Computed values

compound; symmetry; lab value; theory; formation energy from the elements [eV atom⁻¹]
Hg2O (mercury oxide); P21/c, monoclinic; -; DFT-PBEsol; -0.2
Sr4Mn2Mo2O11 (strontium manganese molybdenum oxide); P1, triclinic; -; r²SCAN+U; -2.5
LuO(OH); P21/m, monoclinic; -; r²SCANh; -2.9
LiBiSCl2; Cmcm, orthorhombic; -; DFT-r2SCAN; -1.3
cotunnite-type MgH2; -; MgH2 (P42/mnm): formation enthalpy -75 kJ/mol (298 K); DFT-PBE; -0.1
Zr2SiOS2; P4/nmm, tetragonal; -; DFT-PBE; -1.8
Pd3In; Pm-3m; Pd3In (I4/mmm): formation enthalpy -212.6 kJ/mol (powder, 320 K, liquid-tin solution calorimetry); DFT-r2SCAN; -0.5
ThAs2; P4/nmm; -; DFT-r2SCAN; -1.2
FeRuI6 (iron ruthenium iodide); P-31m, trigonal; -; r²SCAN+U; -0.2
TlLaOSe; P21/m; -; r²SCAN+rVV10; -2.3
Mg2Mn3Fe7O16 (magnesium manganese iron oxide); Pm, monoclinic; -; r²SCAN+U; -2.0
LuOCl; Pmmn, orthorhombic; LuOCl (R-3m): formation enthalpy -976.9 kJ/mol (powder, average of published experimental values); r²SCAN+D4; -3.4
Cs3Mo3Se4 (cesium molybdenum selenide); P63/m, hexagonal; -; DFT-r2SCAN; -0.9
RaMg2As2; P-3m1; -; DFT-r2SCAN; -1.1
BeSiO3; Ibam, orthorhombic; -; DFT-r2SCAN; -2.9
Sc3RhPt2Sn3; P-62m; -; DFT-r2SCAN; -1.1